First-principles data

rSCAN run on W [Im-3m] finished: elastic constant C44 = 149.6 GPa, Poisson's ratio (Hill average) = 0.290, longitudinal speed of sound in a polycrystal = 5.267 km/s, transverse speed of sound in a polycrystal = 2.866 km/s, elastic Debye temperature = 378.1 K [expt.: C44 151.5 GPa (single crystal), Poisson's ratio 0.28 (polycrystal, 295 K), longitudinal speed of sound 5.22 km/s (polycrystal, 295 K), transverse speed of sound 2870 m/s (bcc), Debye temperature 400 K (bcc)]
GFN1-xTB (tight binding) run on boron arsenide [P6₃/mmc, no. 194] finished: elastic constant C44 = 3.59 GPa, Poisson's ratio (Hill average) = 0.278 [expt.: BAs (cubic, F-43m): Poisson's ratio 0.22]